Computed values

Se₅V₃ in C2/c by r2SCAN+rVV10 -> heat of formation -0.95 eV/atom
InSb in P42/mnm, no spin by r2SCAN+rVV10 -> heat of formation -0.12 eV/atom; vs experiment: InSb (F-43m): formation enthalpy = -30.5 kJ/mol (298.15 K)
BNi in Pmma by DFT (r2SCAN) -> heat of formation 0.04 eV/atom; vs experiment: BNi (Cmcm): formation enthalpy = -46 kJ/mol (quoted from thermochemical reference data)
BeCoCu in P4/mmm by DFT-PBEsol -> heat of formation -0.05 eV/atom
CFGaO₃ in P2₁/c by r2SCAN+rVV10 -> heat of formation -1.89 eV/atom
Li3WO4(OH) in Cc by DFT (r2SCAN) -> heat of formation -2.16 eV/atom
BaZn4 in I4/mmm, no spin by DFT (r2SCAN) -> heat of formation -0.19 eV/atom
NiPt in Pmma by DFT (r2SCAN) -> heat of formation -0.09 eV/atom; vs experiment: NiPt (P4/mmm): formation enthalpy = -19 kJ/mol (298 K, calorimetry)
Al2WN4 in P4122 by DFT (r2SCAN) -> heat of formation -0.94 eV/atom
CdI₂O in R3m by r2SCAN+rVV10 -> heat of formation -0.47 eV/atom
TaZn in R-3m by DFT (r2SCAN) -> heat of formation -0.12 eV/atom
CoNi₂P in P4/nmm by r2SCAN+rVV10 -> heat of formation -0.21 eV/atom
Ba₃O₅Zr in C2 by DFT (r2SCAN) -> heat of formation -3.23 eV/atom
As₃CoMo₂ in P6₃/mmc by r2SCAN+rVV10 -> heat of formation -0.27 eV/atom
GaPtTaTe₅ in P2₁/m by r2SCAN+rVV10 -> heat of formation -0.38 eV/atom
MgO₂Ti in R3̄m by DFT (r2SCAN) -> heat of formation -2.72 eV/atom
C₂CrMgO₆ in I4/mcm by r2SCAN+U+rVV10 -> heat of formation -1.83 eV/atom
Te₂V in Pnnm by r2SCAN+rVV10 -> heat of formation -0.53 eV/atom
Hg₂Te in R3m by r2SCAN+rVV10 -> heat of formation -0.06 eV/atom
Cu5MnO4 in Immm by r2SCAN+U -> heat of formation -0.78 eV/atom
GaScSeTe₂ in P2₁/m by r2SCAN+rVV10 -> heat of formation -1.08 eV/atom
N₃Sc₂V in P6₃/mmc by DFT (r2SCAN) -> heat of formation -1.84 eV/atom
MnO₆Y₃ in Cmc2₁ by r2SCAN+U -> heat of formation -3.40 eV/atom
AsInMnO₅ in P2₁/c by r2SCAN+U+rVV10 -> heat of formation -1.80 eV/atom
PdSb₃V₃ in P2₁/c by r2SCAN+rVV10 -> heat of formation -0.30 eV/atom
Co₃La₂Ni₇ in P6/mmm by DFT (r2SCAN) -> heat of formation -0.14 eV/atom
CrGaMoTe₄ in P3m1 by r2SCAN+rVV10 -> heat of formation -0.22 eV/atom
Hf3WN6 in P-31c by DFT (r2SCAN) -> heat of formation -1.32 eV/atom
FeB-type GeZr by DFT (r2SCAN) -> heat of formation -0.88 eV/atom
YCo3Ti2N4 in Amm2 by DFT (r2SCAN) -> heat of formation -1.08 eV/atom
AlIrO₃ in P2₁/c by DFT (r2SCAN) -> heat of formation -1.99 eV/atom
GeSe in P6₃mc by optB86b-vdW -> heat of formation -0.21 eV/atom; vs experiment: GeSe (Pnma): formation enthalpy = -50.3 kJ/mol (298.15 K)